According to rMS-RPBEl, Rh2CoFe5 (I4/mmm) (-2.25% biaxial strain parallel to (001), zero out-of-plane strain) has a total magnetic moment per atom of 2.3 μB per atom. At the MACE-MPA-0 (machine-learned potential) level, Pt3W (R-3m) shows a cell volume per atom of 16 Å³ per atom. According to mTASK, Al4In2PSb5 (Cm) (under biaxial strain of -3.6% in the (001) plane) has a calculated band gap of 1.2 eV. At the r²SCAN level, Pb3Sn2Si3 (Amm2) (under biaxial strain of -0.75% in the (001) plane) shows a lattice parameter a of 4.345 angstrom, a cell length b of 8.885 angstrom, a unit cell dimension c of 12.85 angstrom, a theoretical density of 6.314 g/cc, a mean NN distance of 2.675 angstrom and a minimum first-shell distance around Pb of 2.648 angstrom. At the GGA-PBEsol level, InCd2Ag3Ba3Ge6 (F222) shows a cell volume per atom of 23 Å³ per atom. At the rVV10 level, C5H3I2N (Fmm2) (under an applied pressure of 2 GPa) shows a cell volume per atom of 14 Å³ per atom. In experiments on C5H3I2N (Fmm2) at ambient pressure, the volume is 16.30 Å³/atom (148 K, diffraction). According to r²SCAN, CdLuCsSe3 (Cmcm) has a theoretical density of 5.798 g/cc, a mean NN distance of 2.829 angstrom, a lattice parameter a of 4.218 angstrom, a cell length b of 16.16 angstrom, a unit cell dimension c of 11.04 angstrom and a mean distance between the Se site and its first-shell neighbors of 2.781 angstrom. According to HSE, InB3N3Sb (P3m1) has an electronic DOS in a window of about ±0.2 eV centered on the Fermi energy of 0.078 states/eV per atom. At the GGA-PBEsol level, β-SnS (Cmcm) (-1% biaxial strain in the (010) plane) shows a cell volume per atom of 23 Å³ per atom. In experiments on unstrained SnS (Pnma), the volume is 24.19 Å³/atom (diffraction). According to r²SCAN, NbScO4 (C2/c) has a cell volume per atom of 11 Å³ per atom. At the SevenNet-l3i5 (machine-learned potential) level, RuLa2LiO6 (C2/m) shows a shear modulus (VRH average) of 40.52 GPa, a Young's modulus E in the Hill approximation of 106.0 GPa, an isotropic Poisson ratio (VRH) of 0.308, a polycrystalline longitudinal sound velocity of 4.793 km/s, a polycrystalline transverse sound velocity of 2.524 km/s and a Debye temperature from elastic constants of 361.3 K. According to CAM-B3LYP, Cu2MgSiS4 (Pmn2_1) (under biaxial strain of +1.5% in the (100) plane) has a calculated band gap of 6.0 eV. In the lab, unstrained Cu2MgSiS4 (Pmn21) shows a band gap of 3.2 eV (powder, UV/Vis/NIR diffuse reflectance). According to r2SCAN+D4, thiourea (CH4N2S) (Pnma) (under an applied pressure of 2 GPa) has a cell volume per atom of 9 Å³ per atom. In the lab, CH4N2S (Pnma) at ambient pressure shows a volume of 11.27 Å³/atom (diffraction). At the MS-B86bl level, ZnSn2PbTe4 (P4mm) shows an electronic DOS in a window of about ±0.2 eV centered on the Fermi energy of 0.173 states/eV per atom. At the BEEF-vdW level, Cu6AgPt (P4/mmm) shows a cell volume per atom of 14 Å³ per atom. At the PET-MAD-S 1.6 (machine-learned potential) level, Ta2SC (P63/mmc) shows a bulk modulus K of 192 GPa. According to PBEsol+DMFT, VBiF6 (R-3) has a largest persistent d-electron local moment in the paramagnet of 1.967 Bohr magnetons and a max. instantaneous d moment of 2.080 Bohr magnetons. According to r²SCAN, Cr6Fe7 (R-3m) (remark: doubtful) has an electronic DOS in a window of about ±0.4 eV centered on the Fermi energy of 0.964 states/eV per atom, a spin polarisation of the electronic states near the Fermi level of 31.06 % and a highest spin moment of any atom of 3.355 Bohr magnetons. According to HSE, Li13Pd2 (P-1) has a calculated band gap of 0.0 eV. According to mBEEF, AlCuAgNi (Pmmm) (under biaxial strain of +3% in the (001) plane) (remark: doubtful) has a strain energy of 12.65 meV per atom. At the HSE06+D3(BJ) level, ordered Sn0.75Ge0.25Se2 (P-3m1) shows a calculated band gap of 0.9 eV. At the r²SCAN level, SnAuLaS3 (Cmcm) shows a theoretical density of 5.786 g/cc, a mean NN distance of 2.539 angstrom, a lattice parameter a of 4.304 angstrom, a cell length b of 14.34 angstrom, a unit cell dimension c of 10.25 angstrom and a mean distance between the lanthanum site and the 6 closest atoms of 2.885 angstrom. At the HSE level, RhTa5 (Cmmm) (uniaxial strain ∥ [100]: +1%) shows a cell volume per atom of 17 Å³ per atom. According to PET-OMat-S (machine-learned potential), Sc2N (P63mc) (remark: without LO-TO splitting) has a highest-frequency Γ mode without LO–TO splitting of 456 1/cm. At the HSE level, Au2LuLaO6 (R32) shows a calculated band gap of 0.0 eV. At the GGA-PBEsol level, ZnCuPdLa (R3m) (under biaxial strain of -0.5% in the (0001) plane) shows an electronic DOS in a window of about ±0.2 eV centered on the Fermi energy of 0.605 states/eV per atom, a mean Fermi speed of 4.892 10⁵ m/s, a strain energy of 0.503 meV per atom and a ⟨σ∥⟩ (tension positive) of -0.740 GPa. According to MACE-MPA-0 (machine-learned potential), gamma-AlTi (uniaxial strain ∥ [001]: -1%) has a strain energy of 0.488 meV per atom and a uniaxial stress σ (positive in tension) of -0.961 GPa. According to r²SCAN, VTiZrN3 (P3m1) (+2.4% biaxial strain parallel to (0001), zero out-of-plane strain) has a mean NN distance of 2.172 angstrom, a minimum first-shell distance around N of 2.135 angstrom and a first-shell N bond distance (max.) of 2.277 angstrom. At the r2SCAN+rVV10 level, GeO2 (C2/m) shows a ΔHf of -1.7 eV atom⁻¹. Experiment gives GeO2 (phase not stated) a formation enthalpy of -538 kJ/mol (298 K). At the SG4 level, AlNi2 (Pnma) (keeping the Pd2Al lattice) shows an electronic DOS in a window of about ±0.4 eV centered on the Fermi energy of 0.875 states/eV per atom. At the HSE06+D3 level, ZrS2 (P63mc) (+0.5% biaxial strain in the (0001) plane) shows a lattice parameter a of 3.681 angstrom, a unit cell dimension c of 12.10 angstrom, a theoretical density of 3.633 g/cc, a mean NN distance of 2.560 angstrom, a minimum first-shell distance around Zr of 2.560 angstrom and a first-shell Zr bond distance (max.) of 2.560 angstrom. Experiment gives unstrained ZrS2 (C6 (CdI2 type), P-3m1) a density of 3.87 g/cm³ (298 K). At the r²SCAN level, wurtzite ZnSe (P63mc) (-2.25% uniaxial strain along [1-100], other dimensions held) shows a calculated band gap of 1.9 eV. In experiments on unstrained ZnSe (wurtzite, P63mc), the band gap is 2.8 eV.